First-principles data

formula; space group; functional; result; expt.
(114)-oriented AgAl₃As₂Se₂ surface; P-4m2, tetragonal; HSE06, as a correction to r2SCAN+rVV10; "ionization energy I from DFT-HSE06 5.76 eV; depth of the HSE06 conduction band minimum below the vacuum level 3.59 eV"; -
(101)-oriented LuCoGa surface; Pnma, orthorhombic; RPBE; N adsorption energy (RPBE) -0.92 eV; -
BiGaTeO6; P312; HSE06; computed direct gap Eg^dir 3.74 eV; band gap 3.49 eV (298 K, UV-vis diffuse reflectance)
Ti₂VRh₅; Pbam, orthorhombic; r²SCAN; "root mean square Fermi velocity 2.97 10⁵ m/s; a-axis plasma frequency 2.76 eV; plasma frequency for light polarized along b 3.17 eV; ωp,c 2.80 eV"; -
Co₂TiSn; P4/mmm, tetragonal; r²SCAN; "largest local moment 1.41 μ_B; net magnetization 0.00 T; spin polarization ratio at the Fermi energy (absolute value) 0.00 %; E(lowest non-FM order) − E(FM) -21 meV per magnetic atom"; "Co2TiSn (Fm-3m): ordered moment 1.03 μB (for Co, Moment per Co); Co2TiSn (L2_1 Heusler, Fm-3m): saturation moment per atom 0.4925 μB (5 K, SQUID magnetometry)"
Mo₇CS₁₆; Cm, monoclinic; r2SCAN+D4; "modulus of rigidity 33 GPa; E-modulus 82 GPa"; -
α-gallium oxide; -; HSE06; magnetization M 0.00 Bohr magnetons per atom; -
Sr6Mn3FeO14; Amm2; r²SCAN; "modulus of rigidity 88 GPa; E-modulus 220 GPa"; -